La2Si2O7 [C2/m]; r2SCAN; density 4.58 g/cm^3; formation energy with respect to competing phases 62 meV/atom; cohesion energy 6.80 eV per atom [measured: La2Si2O7 (monoclinic, P21/c): density = 4.85 g/cm³]
Zn4OS3 [P-43m]; Boltzmann equation in the hybrid HSE06; relative coherence contribution to the lattice thermal conductivity at 300 K (BTE, HSE06) 1.68 %; highest-to-lowest directional ratio of lattice thermal conductivity κ$_l$ at 300 K obtained by solving the BTE with HSE06 1.00; HSE06 lattice thermal conductivity along the least conductive direction at 300 K 21.0 W/(m·K); mode-averaged relative phonon linewidth ⟨Γ/ω⟩ (HSE06 + BTE, 300 K) 2.39 %; average κ$_L$ at 300 K (HSE06, BTE) 21.01 W/(m·K)
MnPdF6 [R-3]; r2SCAN; bulk modulus B 42 GPa
orthorhombic Ca$_3$AlSb$_3$ [Pnma]; a fit to the RPA's screening (on r2SCAN's bands); range-separation parameter 1.16 Å⁻¹
SiAsN3 [P21]; HSE06; calculated band-gap energy 4.77 eV
orthorhombic Ba$_2$Ag$_3$Ga [Imm2]; r2SCAN+rVV10; bulk modulus B 39 GPa
CdAs2 [I4122], start: HSE06; GW (G0W0 from HSE06); calculated band-gap energy 0.97 eV [measured: band gap = 1.0 eV (approximate value, crystalline)]
cubic Ru$_3$Ge$_7$ [Im-3m], wavelength: 555, thickness: 200; PBEsol; b* value -9; C*$_{ab}$ 9; solar absorptance α$_s$ (flat surface) 47 %; visible light transmittance of a film 200 nm thick 0.00 %; spectral width of the hyperbolic region 0.00 eV; difference in %R between polarizations (λ = 555 nm) 0 points
Y2Cu17 [R-3m]; r2SCAN; elastic shear modulus 46.1 GPa; E 124 GPa
rhombohedral Sc$_3$Zr$_5$N$_8$ [R-3m]; r2SCAN; elastic shear modulus 174 GPa; E 421 GPa
tetragonal NpCuPO [P4/nmm]; r2SCAN; ΔH$_f$ -1.90 eV per atom
orthorhombic CaGeO$_3$ (calcium metagermanate) [Pbca]; HSE06; calculated lowest direct bandgap 5.10 eV
rhodium(III) oxide(II), (211) face; r2SCAN; E$_{surf}$ 1.96 J m⁻²
trigonal ordered Mg$_{0.2}$Zn$_{0.8}$O [P3m1], (10-11) face; r2SCAN (remark: may be polar); E$_{surf}$ 1.40 J m⁻²
Ga2Si2O7 [C2/c], temperature: 300; HSE06; orientation-averaged phonon thermal conductivity at 300 K excluding phonon-isotope scattering (BTE with the HSE06 hybrid functional) 13.13 W/(m·K); fractional four-phonon scattering rate Γ$_4$/Γ$_{tot}$ of heat-carrying phonons at 300 K from the HSE06 Boltzmann transport equation (BTE) 8.0 %; HSE06 BTE mean free path Λ$_{50}$ at 50% thermal conductivity accumulation at 300 K 116.0 nm
orthorhombic ZnBe$_2$Se$_3$ [Imm2], (100) face; r2SCAN; IP 6.16 eV
stannite-type Cu$_2$ZnSiTe$_4$; Boltzmann equation in the hybrid HSE06; HSE06 anisotropy ratio (max/min) of the lattice thermal conductivity at 300 K 1.27; HSE06 lattice thermal conductivity along the least conductive direction at 300 K 6.09 W/(m·K); HSE06 average phonon linewidth-to-frequency ratio at 300 K 1.1 %; average κ$_L$ at 300 K (HSE06, BTE) 7.20 W/(m·K)
O'-form diphosphorus pentoxide; r2SCAN+rVV10 (remark: with a line 85% as strong at 286 cm⁻¹); position of the strongest Raman peak between 120 and 400 cm⁻¹ 308 cm^-1
cubic Fe$_2$IrGa [F-43m]; r2SCAN; total magnetic moment per atom 1.45 μB/atom
orthorhombic SrPtSn [Pnma]; r2SCAN+rVV10; elastic shear modulus 33 GPa; E 86 GPa
tetragonal Nb$_5$Sb$_4$ [I4/m]; anisotropic Eliashberg theory in r2SCAN; Tc within anisotropic Migdal-Eliashberg theory at the r2SCAN level 0.2 K [measured: superconducting temperature = 8.6 K]
monoclinic Sm$_2$MnTiO$_6$ [P2$_1$/c]; r2SCAN+U; thermal-conductivity-weighted median phonon mean free path Λ$_{50}$ at 300 K (Boltzmann transport, r2SCAN with Hubbard U) 49.3 nm; four-phonon contribution to the total scattering rate of heat-carrying phonons at 300 K (BTE, r2SCAN+U) 9.5 %; enhancement of lattice thermal conductivity by isotopic purification at 300 K (r2SCAN+U) 0.81 %
orthorhombic K$_3$PS$_4$ (potassium tetrathiophosphate) [Pnma], (010) face; r2SCAN; IP 4.08 eV
MnP-type iridium monosilicide; PBEsol; atomic volume 14.0 Å³/atom [measured: volume = 13.99 Å³/atom (diffraction)]
orthorhombic Pt$_2$B [Pnnm]; rev-vdW-DF2; calculated band-gap energy 0.00 eV
orthorhombic Li$_2$NiF$_4$ (lithium tetrafluoronickelate(II)) [Imma], (211) face; r2SCAN+U; E$_{surf}$ 0.70 J m⁻²
monoclinic Sc$_5$CO$_5$ [C2/m]; r2SCAN; elastic shear modulus 117 GPa; E 285 GPa
orthorhombic HoSeF [Pnma], (011) face; r2SCAN+rVV10; E$_{surf}$ 0.71 J m⁻²
hexagonal TiMoN$_2$ [P6$_3$/mmc], (10-10) face; r2SCAN; WF 3.68 eV
orthorhombic Ti$_3$W$_2$MoB$_4$ [Amm2], spin-orbit: if heavy; the Boltzmann equation for a metal (r2SCAN, scaled by Ziman's formula, with PBEsol's spin-orbit correction); r2SCAN Ziman electron-phonon resistivity at 77 K, SOC-corrected where applicable 0.80 μΩ·cm
monoclinic Cu$_2$SiTe$_3$ [Cc]; AMSET without the carriers' screening of phonons (r2SCAN's bands fitted to HSE06's, with spin-orbit coupling); Seebeck coefficient calculated with AMSET at 600 K and an electron concentration of 10¹⁹ cm⁻³ -363 uV/K; Fröhlich scattering rate for electrons in the pristine material at 600 K 21.3 per ps
orthorhombic Mg$_2$TiIn$_4$ [Cmmm]; PBEsol; total magnetic moment per atom 0.00 μB/atom